{"compound": "tetragonal ZnNi3Y2Ge4", "space_group": "P-4m2, tetragonal", "system": "P = 12 GPa", "method": "DFT-LDA", "calculated band gap [eV]": 0.00}
{"compound": "orthorhombic PbCuHf", "space_group": "Pnma, orthorhombic", "method": "GGA-PBEsol", "remark": "doubtful", "589 nm extinction coefficient": 3.028}
{"compound": "LiNaBi2Te4", "space_group": "P2/m", "method": "r²SCAN", "Debye temperature derived from elastic moduli [K]": 179.9}
{"compound": "Ca2Co3Cd", "space_group": "R-3m", "system": "spins 120° order", "method": "HISS", "remark": "doubtful", "energy relative to the state initialized with parallel spins [meV per Co atom]": 132.4}
{"compound": "tetragonal ZrCo2Si2", "space_group": "I4/mmm, tetragonal", "system": "ε = -3% along [100], all other strain components zero", "method": "HSE", "DOS near E_F (about ±0.2 eV) [states/eV per atom]": 0.279}
{"compound": "hcp Co", "space_group": "P6_3/mmc, hexagonal", "observed": "shear modulus 76 GPa (ε, hexagonal), Young's modulus 211 GPa (hcp), C11 307.1 GPa (hcp, single crystal, 298 K, adiabatic), C12 165 GPa (single crystal, 300 K)", "method": "r²SCAN", "DOS near E_F (about ±0.2 eV) [states/eV per atom]": 0.789, "spin polarization near the Fermi level [%]": -68.95, "VRH shear modulus G [GPa]": 80.15, "VRH Young's modulus [GPa]": 214.5, "C11 [GPa]": 330.9, "C12 [GPa]": 218.3}
{"compound": "FeHf2Si2", "space_group": "Immm", "method": "DFT-LDA", "remark": "doubtful: it includes the strain energy of another functional's geometry", "ΔH_f [eV/atom]": -0.87}
{"compound": "rhombohedral Rh5AgNi", "space_group": "R3m, rhombohedral", "system": "in the unit cell of NiAgCu5", "method": "r²SCAN", "DOS near E_F (about ±0.2 eV) [states/eV per atom]": 1.070}
{"compound": "tetragonal CoRu3MoTi3", "space_group": "P4mm, tetragonal", "system": "+3% biaxial strain parallel to (100), zero out-of-plane strain", "method": "GGA-PBEsol", "magnetic moment per atom [μB per atom]": 0.20}
{"compound": "Sn6H18F2N2Pd", "space_group": "C2/m", "system": "at 6 GPa", "method": "MN15", "calculated band gap [eV]": 4.25}
{"compound": "tetragonal Ni9FeTi2", "space_group": "P4/mmm, tetragonal", "method": "optPBE-vdW", "DOS near E_F (about ±0.4 eV) [states/eV per atom]": 0.606, "spin polarization near the Fermi level [%]": -24.76, "maximum atom-resolved spin moment [μB]": 2.949}
{"compound": "tetragonal ZnCu2Zr5", "space_group": "I4/mmm, tetragonal", "method": "SCAN+rVV10", "DOS near E_F (about ±0.2 eV) [states/eV per atom]": 0.908}
{"compound": "monoclinic HgSn3Pb2Te6", "space_group": "C2/m, monoclinic", "method": "r²SCAN", "lattice parameter a [Å]": 19.86, "b [Å]": 4.518, "c-axis lattice parameter [Å]": 8.930, "calculated density [g cm⁻³]": 7.385, "nearest-neighbor distance averaged over all atoms [Å]": 3.145, "∠(a, c) of the conventional cell [deg]": 103.0}
{"compound": "YbBiO2", "space_group": "R-3m", "method": "SCAN", "remark": "4f levels left out", "calculated band gap [eV]": 0.00}
{"compound": "1T-VSe2", "space_group": "P-3m1, trigonal", "system": "P = 1 GPa", "method": "r²SCAN+D3(BJ)", "magnetic moment per atom [μB per atom]": 0.36}
{"compound": "monoclinic Bi2InAu2", "space_group": "P2_1/m, monoclinic", "method": "PET-OMat-S (machine-learned potential)", "cell volume per atom [Å³/atom]": 26.9}
{"compound": "orthorhombic Ga2BPAs2", "space_group": "Imm2, orthorhombic", "system": "ε_biax = +3% in the (001) plane", "method": "HSE", "distance from boron to the furthest atom in its first coordination sphere [Å]": 2.173, "out-of-plane strain normal to (001) [%]": -2.080}
{"compound": "tetragonal SnGeSi6", "space_group": "I-4, tetragonal", "system": "ε_biax = -1.2% in the (100) plane", "method": "r²SCAN-L", "calculated minimum direct energy gap [eV]": 0.683}
{"compound": "orthorhombic CdHgSeTe", "space_group": "Pmm2, orthorhombic", "system": "ordered Pmm2 structure with 67% unlike-atom pairs", "method": "GGA-PBEsol", "cell volume per atom [Å³/atom]": 31.5}
{"compound": "triclinic C6H10ClNPbS2", "space_group": "P-1, triclinic", "method": "DFT-LDA", "remark": "doubtful", "m_e* [m_e]": 1.28}
{"compound": "tetragonal CuZrMg2", "space_group": "P4/mmm, tetragonal", "method": "SevenNet-l3i5 (machine-learned potential)", "ΔH_f [eV/atom]": -0.02}
{"compound": "tetragonal PdPt2Si2", "space_group": "P4/mbm, tetragonal", "method": "PBEsol+DMFT", "largest screened d-shell local moment in the paramagnetic phase [μB]": 0.006, "instantaneous d-shell moment (maximum over sites) [μB]": 0.671, "mass enhancement factor": 1.005}
{"compound": "Ir5Al6", "space_group": "Immm", "method": "TM", "DOS near E_F (about ±0.4 eV) [states/eV per atom]": 0.260}
{"compound": "tetragonal Pb2Ru", "space_group": "P4/mmm, tetragonal", "method": "r²SCAN", "DOS near E_F (about ±0.2 eV) [states/eV per atom]": 0.501, "mean Fermi velocity ⟨v_F⟩ [10⁵ m/s]": 4.591, "VRH shear modulus G [GPa]": 14.53, "VRH Young's modulus [GPa]": 40.45, "C11 [GPa]": 132.9, "C12 [GPa]": 55.99}
{"compound": "orthorhombic InB4N5", "space_group": "Imm2, orthorhombic", "method": "HSE12s", "calculated band gap [eV]": 3.26}
{"compound": "Hf2NbAl", "space_group": "Cmcm", "system": "-2% uniaxial strain along [001]", "method": "r²SCAN", "calculated band gap [eV]": 0.00}
{"compound": "rhombohedral Ti2WZr2C5", "space_group": "R-3m, rhombohedral", "system": "P = 12 GPa", "method": "HSE", "cell volume per atom [Å³/atom]": 10.7}
{"compound": "Cd2MnO3", "space_group": "P-3m1", "method": "r²SCAN", "calculated density [g cm⁻³]": 7.311, "nearest-neighbor distance averaged over all atoms [Å]": 2.289, "lattice parameter a [Å]": 3.269, "c-axis lattice parameter [Å]": 8.045, "average distance from the Cd site to its 6 nearest neighbors [Å]": 2.360}
{"compound": "rhombohedral Sn3Lu4GeO14", "space_group": "R-3m, rhombohedral", "method": "r²SCAN", "cell volume per atom [Å³/atom]": 12.1}
{"compound": "cubic SnAu2Mn", "space_group": "Fm-3m, cubic", "system": "-0.75% [111] uniaxial strain", "method": "MACE-MPA-0 (machine-learned potential)", "strain energy [meV/atom]": 0.175, "uniaxial tensile stress (negative in compression) [GPa]": -0.408}
{"compound": "AgF", "system": "sheet, -1% biaxial strain in its plane", "method": "LAK", "electron affinity [eV]": 4.77}
{"compound": "tetragonal FeLuC2", "space_group": "P4/nmm, tetragonal", "method": "GGA-PBEsol", "magnetic moment per atom [μB per atom]": 0.18}